{"formula": "cubic Mg2PmTm", "sg": "Fm-3m, cubic", "xc": "PBEsol, at 300 K with vibrations", "vibrationally corrected PBEsol equilibrium volume at 300 K [Å³/atom]": 26.86}
{"formula": "orthorhombic MgPdPrZn3", "sg": "Amm2, orthorhombic", "xc": "PBEsol, at 300 K with vibrations", "vibrationally corrected PBEsol equilibrium volume at 300 K [Å³/atom]": 18.51}
{"formula": "orthorhombic B4MgRh", "sg": "Cmmm, orthorhombic", "xc": "PBEsol, at 300 K with vibrations", "vibrationally corrected PBEsol equilibrium volume at 300 K [Å³/atom]": 9.42}
{"formula": "orthorhombic AgLi", "sg": "Pnma, orthorhombic", "xc": "PBEsol, at 300 K with vibrations", "vibrationally corrected PBEsol equilibrium volume at 300 K [Å³/atom]": 16.08, "observed": "AgLi (Pm-3m): volume 15.90 Å³/atom (diffraction)"}
{"formula": "hexagonal AlB6Sc2", "sg": "P6/mmm, hexagonal", "xc": "PBEsol, at 300 K with vibrations", "vibrationally corrected PBEsol equilibrium volume at 300 K [Å³/atom]": 9.43}
{"formula": "hexagonal Hf5NSi3", "sg": "P6_3/mcm, hexagonal", "xc": "PBEsol, at 300 K with vibrations", "vibrationally corrected PBEsol equilibrium volume at 300 K [Å³/atom]": 16.02}
{"formula": "trigonal Al4Be4P8Y", "sg": "P-3m1, trigonal", "xc": "PBEsol, at 300 K with vibrations", "vibrationally corrected PBEsol equilibrium volume at 300 K [Å³/atom]": 17.82}
{"formula": "cubic Al12Mo", "sg": "Im-3, cubic", "xc": "PBEsol, at 300 K with vibrations", "vibrationally corrected PBEsol equilibrium volume at 300 K [Å³/atom]": 16.68}
{"formula": "hexagonal MoPTi", "sg": "P-62m, hexagonal", "xc": "PBEsol, at 300 K with vibrations", "vibrationally corrected PBEsol equilibrium volume at 300 K [Å³/atom]": 14.10}
{"formula": "rhombohedral N2SrTa", "sg": "R-3m, rhombohedral", "xc": "PBEsol, at 300 K with vibrations", "vibrationally corrected PBEsol equilibrium volume at 300 K [Å³/atom]": 13.06}
{"formula": "tetragonal MoTcZr8", "sg": "P4/m, tetragonal", "xc": "PBEsol, at 300 K with vibrations", "vibrationally corrected PBEsol equilibrium volume at 300 K [Å³/atom]": 20.51}
{"formula": "orthorhombic NdRe2Si2", "sg": "Imma, orthorhombic", "xc": "PBEsol, at 300 K with vibrations", "vibrationally corrected PBEsol equilibrium volume at 300 K [Å³/atom]": 17.75}
{"formula": "hexagonal Al2Hf3IrZr3", "sg": "P-62m, hexagonal", "xc": "PBEsol, at 300 K with vibrations", "vibrationally corrected PBEsol equilibrium volume at 300 K [Å³/atom]": 20.11}
{"formula": "rhombohedral C7Ge2Nb6Zr3", "sg": "R-3m, rhombohedral", "xc": "PBEsol, at 300 K with vibrations", "vibrationally corrected PBEsol equilibrium volume at 300 K [Å³/atom]": 13.02}
{"formula": "cubic boron phosphide", "xc": "PBEsol, at 300 K with vibrations", "vibrationally corrected PBEsol equilibrium volume at 300 K [Å³/atom]": 11.66, "observed": "volume 11.68 Å³/atom (diffraction)"}
{"formula": "Ti3Tc2Si3C", "sg": "P63/mcm", "xc": "PBEsol, at 300 K with vibrations", "vibrationally corrected PBEsol equilibrium volume at 300 K [Å³/atom]": 13.02}
{"formula": "tetragonal RuSi3Zr", "sg": "I4mm, tetragonal", "xc": "PBEsol, at 300 K with vibrations", "vibrationally corrected PBEsol equilibrium volume at 300 K [Å³/atom]": 15.90}
{"formula": "orthorhombic CSiTh3", "sg": "Cmcm, orthorhombic", "xc": "PBEsol, at 300 K with vibrations", "vibrationally corrected PBEsol equilibrium volume at 300 K [Å³/atom]": 23.26}
{"formula": "trigonal CaCu4P4Pr2", "sg": "P-3m1, trigonal", "xc": "PBEsol, at 300 K with vibrations", "vibrationally corrected PBEsol equilibrium volume at 300 K [Å³/atom]": 18.24}
{"formula": "monoclinic Cd12Hg2La2Zn3", "sg": "C2/m, monoclinic", "xc": "PBEsol, at 300 K with vibrations", "vibrationally corrected PBEsol equilibrium volume at 300 K [Å³/atom]": 21.34}
{"formula": "tetragonal Cl2Cu4La5O4P4", "sg": "I4/mmm, tetragonal", "xc": "PBEsol, at 300 K with vibrations", "vibrationally corrected PBEsol equilibrium volume at 300 K [Å³/atom]": 17.38}
{"formula": "xenotime-type lutetium phosphate", "xc": "PBEsol, at 300 K with vibrations", "vibrationally corrected PBEsol equilibrium volume at 300 K [Å³/atom]": 11.51, "observed": "volume 11.44 Å³/atom (298 K, diffraction)"}
{"formula": "Ti2MoAl", "sg": "Fm-3m", "xc": "PBEsol, at 300 K with vibrations", "vibrationally corrected PBEsol equilibrium volume at 300 K [Å³/atom]": 15.66}
{"formula": "tetragonal B2Ir5Mg2Ti", "sg": "P4/mbm, tetragonal", "xc": "PBEsol, at 300 K with vibrations", "vibrationally corrected PBEsol equilibrium volume at 300 K [Å³/atom]": 13.16}
{"formula": "rock-salt ytterbium telluride", "xc": "PBEsol, at 300 K with vibrations", "vibrationally corrected PBEsol equilibrium volume at 300 K [Å³/atom]": 29.64, "observed": "volume 32.25 Å³/atom (diffraction)"}
{"formula": "Al2CO", "sg": "Pna21", "xc": "PBEsol, at 300 K with vibrations", "vibrationally corrected PBEsol equilibrium volume at 300 K [Å³/atom]": 11.29}
{"formula": "rhombohedral P2ThY", "sg": "R-3m, rhombohedral", "xc": "PBEsol, at 300 K with vibrations", "vibrationally corrected PBEsol equilibrium volume at 300 K [Å³/atom]": 23.40}
{"formula": "RhTe2", "sg": "Pnnm", "xc": "PBEsol, at 300 K with vibrations", "vibrationally corrected PBEsol equilibrium volume at 300 K [Å³/atom]": 23.59, "observed": "RhTe2 (Pa-3): volume 22.27 Å³/atom (diffraction)"}
{"formula": "Na2Mo3As3", "sg": "P-6m2", "xc": "PBEsol, at 300 K with vibrations", "vibrationally corrected PBEsol equilibrium volume at 300 K [Å³/atom]": 21.20}
{"formula": "rhombohedral BHf2N", "sg": "R3m, rhombohedral", "xc": "PBEsol, at 300 K with vibrations", "vibrationally corrected PBEsol equilibrium volume at 300 K [Å³/atom]": 12.27}
{"formula": "Nb2SnC MAX phase", "sg": "P63/mmc", "xc": "PBEsol, at 300 K with vibrations", "vibrationally corrected PBEsol equilibrium volume at 300 K [Å³/atom]": 15.68}
{"formula": "MoAsP", "sg": "Cmc21", "xc": "PBEsol, at 300 K with vibrations", "vibrationally corrected PBEsol equilibrium volume at 300 K [Å³/atom]": 15.55}